Computed values

formula & space group & lab value & theory & atomic volume [Å³ per atom] \\
\hline
CrN & P-6m2 & CrN (Fm-3m): volume 8.92 Å³/atom (diffraction) & MACE-MPA-0 (machine-learned potential) & 8 \\
ordered GaP$_{0.5}$As$_{0.5}$ & P3m1, No. 156 & - & PET-OMat-S+D3(BJ) (machine-learned potential) & 22 \\